{"formula": "β-magnesium molybdate", "case": "+1.5% uniaxial strain along [100]", "xc": "r²SCAN", "calculated band gap E_g [eV]": 4.04, "experimental value": "MgMoO4 (C2/m): optical gap = 4.97 eV (the energy at which the edge's Urbach tails converge, from 100 to 500 K, by optical absorption, on a single crystal)"}
{"formula": "MoTa₂O₈", "sg": "Cmm2", "case": "at 5 GPa", "xc": "r²SCAN", "calculated band gap E_g [eV]": 1.64}
{"formula": "Ga₂Ir₃Zr", "sg": "P4/mmm", "case": "at 5 GPa", "xc": "GGA-PBEsol", "calculated band gap E_g [eV]": 0.00}
{"formula": "V₂Li₂Se₃S", "sg": "P3m1", "case": "on the lattice of Li2Nb2Se3S", "xc": "HSE", "calculated band gap E_g [eV]": 0.23}
{"formula": "In4Al3Sb4As3", "sg": "Imm2", "case": "on the lattice of Ga4Al3Sb4As3", "xc": "HSE", "calculated band gap E_g [eV]": 1.28}
{"formula": "monoclinic KO3Cl", "sg": "P21/m", "xc": "HSE06@PBE", "calculated band gap E_g [eV]": 7.15, "experimental value": "band gap = 8.0 eV (reflection and photoemission yield spectra)"}
{"formula": "Sr2CaMgCu4Sb4", "sg": "C2/m", "case": "-0.5% biaxial strain in the (001) plane", "xc": "HSE", "calculated band gap E_g [eV]": 0.00}
{"formula": "N (elemental nitrogen)", "sg": "C222₁", "case": "at 1.5 GPa", "xc": "HSE06+D3", "calculated band gap E_g [eV]": 9.13, "experimental value": "N2 (Pa-3): optical gap = 8.5 eV (film, 6 K, VUV absorption)"}
{"formula": "Zn₇CdS₇Se", "sg": "P3m1", "xc": "HSE", "calculated band gap E_g [eV]": 1.84}
{"formula": "ScB₁₂ (scandium dodecaboride)", "sg": "Fm3̄m", "case": "at 3 GPa", "xc": "GGA-PBEsol", "calculated band gap E_g [eV]": 0.00, "experimental value": "ScB12 (phase not stated) at ambient pressure: band gap = 0 eV (a metal, no gap)"}
{"formula": "Ti₃Ge₂SiN₈", "sg": "R3m", "case": "on the lattice of Sn3Ge2SiN8", "xc": "HSE", "calculated band gap E_g [eV]": 0.57}
{"formula": "In₂O₃ (indium sesquioxide)", "sg": "C2/m", "case": "+1.5% biaxial strain in the (001) plane", "xc": "HSE", "calculated band gap E_g [eV]": 1.99, "experimental value": "In2O3 (Ia-3): optical gap = 3.75 eV (undoped)"}